First-principles data

type-I clathrate Ba$_{4}$Au$_{3}$Ge$_{20}$ by vdW-DF2 -> heat of formation -0.3 eV per atom
Tl$_{2}$Te$_{3}$ (dithallium tritelluride) (#9) by HSEsol -> heat of formation -0.2 eV per atom [experimental value: Tl2Te3 (C2/c): formation enthalpy = -90.2 kJ/mol (at 298 K, by electromotive force measurements)]
tetragonal Ru$_{2}$Ge$_{3}$ by r²SCAN+rVV10 -> heat of formation -0.3 eV per atom
Ta$_{5}$Ge$_{3}$ (#140) by PBEsol -> heat of formation -0.4 eV per atom